DFT results

PBEsol run on rhombohedral bismuth ferrite [#161], +1.2% biaxial strain parallel to (0001) finished: largest single-site spin moment (m_max) = 3.627 Bohr magnetons, strain energy = 3.045 meV per atom, mean in-plane stress σ∥ (positive = tensile) = 3.600 GPa [measured: unstrained BiFeO3 (rhombohedrally distorted perovskite, R3c): ordered moment = 4.11 μB (single crystal, for Fe)]